First-principles data

Au4PtZn4 (I4/mmm) was studied in DFT (PBEsol), where its volume equals 15.3 Å³/atom. Within r2SCAN meta-GGA, Al8AsPS4 (Amm2) is found to have a volume of 20.5 Å³/atom. C6H15N3O7 (P21) (pressurized to 2 GPa) was studied in rVV10, where its volume equals 7.9 Å³/atom. In the lab, C6H15N3O7 (P21) at ambient pressure shows a volume of 8.83 Å³/atom (293 K, diffraction). Within DFT (PBEsol), CsKMgPb (P21/m) is found to have a volume of 42.7 Å³/atom.